Simulation summary

With r2SCAN, we obtain for Au3Cu5Sb8 (space group P-3m1, trigonal) a lattice parameter a of 4.279 Å, a cell length c of 21.08 Å, a mass per unit volume of 9.352 g/cc, a mean nearest-neighbour distance of 2.682 Å, a minimum first-shell distance around Au of 2.679 Å and a maximum first-shell bond length around gold of 2.878 Å. Calculations on MoVTi2Se8 (space group P2/m, monoclinic) with rev-vdW-DF2 yield a mean bond length between the Ti site and its 6 nearest neighbours of 2.542 Å. Calculations on SiGe7 (space group Amm2) (+3.6% shear strain between [100] and [010]) with Tersoff (force field) yield a ΔE vs. the undeformed cell of 4.110 meV per atom and a shear stress σs of 1.631 GPa. Calculations on Pb2Sn2S3Se (space group Cm, monoclinic) with SevenNet-l3i5 (machine-learned potential) yield a volume per atom of 26.8 Å³/atom. Calculations on geikielite (MgTiO3) (space group R-3) (at 2.5 GPa) with GLLB-SC (remark: doubtful) yield a mh* (harmonic average over directions) of 3.233 m₀. With PBE, we obtain for TaSnS2 (space group P63/mmc, hexagonal) a density of states N(E) averaged over approximately EF ± 0.2 eV of 0.332 states/eV per atom. With PBEsol, we obtain for Zr3CN (space group R3c, rhombohedral) ((0001) plane strained biaxially by +3%) (remark: doubtful) a ΔE vs. the undeformed cell of 30.50 meV per atom. With PBEsol+U, we obtain for cobalt tantalate (CoTa2O6) (space group C2/m, monoclinic) ((001) plane strained biaxially by -2.4%) a computed band gap of 2.27 eV. Experiment gives unstrained CoTa2O6 (trirutile, P42/mnm) a band gap of 3.22 eV (powder, UV-Vis diffuse reflectance).